{"formula": "CoScSi2Zr", "sg": "C2/m, No. 12", "xc": "DFT-r2SCAN", "atomic volume [Å³ per atom]": 15.8}
{"formula": "CaCd2P2", "sg": "P-3m1, No. 164", "case": "(0001)-plane biaxial strain: +2%", "xc": "PBE0@PBE", "computed electronic band gap [eV]": 1.93, "experiment": "unstrained CaCd2P2 (P-3m1): band gap = 1.58 eV (powder, photoluminescence)"}
{"formula": "MoNb2O8", "sg": "Cmm2, No. 35", "xc": "mBJ", "computed electronic band gap [eV]": 1.98}
{"formula": "MnSnTe4Tl2", "sg": "I-42m, No. 121", "xc": "WC", "largest local spin magnetic moment μ_spin [μB]": 4.103}
{"formula": "Au4CuZnGa2", "sg": "P4/mmm", "xc": "DFT-r2SCAN", "ρ_calc [g/cm³]": 13.88, "mean distance to the closest neighbouring atom [Å]": 2.733, "cell length a [Å]": 4.436, "length of lattice vector c [Å]": 6.422, "Au-site bond length averaged over the 8 nearest neighbours [Å]": 2.738}
{"formula": "CHfNV", "sg": "R3m, No. 160", "case": "under uniaxial strain of -1.5% in the [1-100] direction", "xc": "DFT-PBEsol", "atomic volume [Å³ per atom]": 10.1}
{"formula": "Ba3FeNb2O9", "sg": "P-3m1, No. 164", "xc": "DFT-r2SCAN", "magnetic moment per atom [μB per atom]": 0.27}
{"formula": "CaSnC2O6", "sg": "R-3", "xc": "TM", "median optical transition energy [eV]": 7.209}